DFT results

1. BeCd2ZnSe4 (R3m): PET-OMAD-S (machine-learned potential) (remark: without LO-TO splitting) maximum zone-center phonon frequency (no LO-TO splitting) 521 cm^-1
2. KGaO2 (P-3m1): DFT-r2SCAN (remark: without LO-TO splitting) maximum zone-center phonon frequency (no LO-TO splitting) 564 cm^-1
3. Cu2In2S3Te (C2): PET-MAD-S 1.6+D3(BJ) (machine-learned potential) (remark: without LO-TO splitting) maximum zone-center phonon frequency (no LO-TO splitting) 311 cm^-1
4. InAl4P3As2 (R3m), at 1.5 GPa: DFT-r2SCAN (remark: without LO-TO splitting) maximum zone-center phonon frequency (no LO-TO splitting) 473 cm^-1
5. Nb2W5 (R-3m), under biaxial strain of +1% in the (0001) plane: DFT-r2SCAN (remark: without LO-TO splitting) maximum zone-center phonon frequency (no LO-TO splitting) 244 cm^-1
6. Cd2AlBiO6 (R3): DFT-r2SCAN (remark: without LO-TO splitting) maximum zone-center phonon frequency (no LO-TO splitting) 619 cm^-1
7. CaMgPH (P4/nmm): DFT-r2SCAN (remark: without LO-TO splitting) maximum zone-center phonon frequency (no LO-TO splitting) 932 cm^-1
8. delta′-Ti2N, under biaxial strain of +1% in the (001) plane: DFT-PBEsol (remark: without LO-TO splitting) maximum zone-center phonon frequency (no LO-TO splitting) 657 cm^-1
9. AgGeBi (P3m1), in the AuGeBi lattice: DFT-HSE06 (remark: without LO-TO splitting) maximum zone-center phonon frequency (no LO-TO splitting) 129 cm^-1
10. FeCo4 (R-3m), in the IrCo4 lattice: PET-OMat-S (machine-learned potential) (remark: without LO-TO splitting) maximum zone-center phonon frequency (no LO-TO splitting) 242 cm^-1
11. BaTa2As2O11 (R-3m): DFT-PBEsol (remark: without LO-TO splitting) maximum zone-center phonon frequency (no LO-TO splitting) 1045 cm^-1
12. ClF (P21/c), at 1.5 GPa: DFT (LDA) (remark: without LO-TO splitting) maximum zone-center phonon frequency (no LO-TO splitting) 646 cm^-1
13. Ca2Cd3Se4Te (Cm): DFT-r2SCAN (remark: without LO-TO splitting) maximum zone-center phonon frequency (no LO-TO splitting) 202 cm^-1
14. ZnS (P6_3mc), at 2.5 gigapascals: DFT-PBEsol (remark: without LO-TO splitting) maximum zone-center phonon frequency (no LO-TO splitting) 351 cm^-1 [observed: ZnS (F-43m) at ambient pressure: highest zone-centre phonon 276.9 cm⁻¹ (inelastic neutron scattering at room temperature)]
15. Ti2Ni (I4/mcm), in the Hf2Ni lattice: DFT-PBEsol (remark: without LO-TO splitting) maximum zone-center phonon frequency (no LO-TO splitting) 197 cm^-1
16. CoCuAl2 (Imm2): DFT-PBEsol (remark: without LO-TO splitting) maximum zone-center phonon frequency (no LO-TO splitting) 401 cm^-1
17. Na2CdPbS2Se2 (Fmm2): DFT-r2SCAN (remark: without LO-TO splitting) maximum zone-center phonon frequency (no LO-TO splitting) 288 cm^-1
18. Ga5PAs2Sb2 (Imm2): DFT-PBEsol (remark: without LO-TO splitting) maximum zone-center phonon frequency (no LO-TO splitting) 348 cm^-1
19. Cs3TaS4 (I-43m), in the Tl3TaS4 lattice: DFT (LDA) (remark: without LO-TO splitting) maximum zone-center phonon frequency (no LO-TO splitting) 431 cm^-1
20. CaPd2AgZn2 (P-3m1): SevenNet-l3i5 (machine-learned potential) (remark: without LO-TO splitting) maximum zone-center phonon frequency (no LO-TO splitting) 202 cm^-1
21. MgCdSSe (Pmm2), at 1.5 gigapascals: DFT-r2SCAN (remark: without LO-TO splitting) maximum zone-center phonon frequency (no LO-TO splitting) 351 cm^-1
22. FrK2F3 (P-3m1), +2.4% strain along [0001], no Poisson relaxation: DFT-PBEsol (remark: without LO-TO splitting) maximum zone-center phonon frequency (no LO-TO splitting) 262 cm^-1
23. Cu2MnSnSSe3 (Cm): SevenNet-0 (machine-learned potential) (remark: without LO-TO splitting) maximum zone-center phonon frequency (no LO-TO splitting) 251 cm^-1
24. Ge4SSe2Te (Cmmm): SevenNet-0 (machine-learned potential) (remark: without LO-TO splitting) maximum zone-center phonon frequency (no LO-TO splitting) 164 cm^-1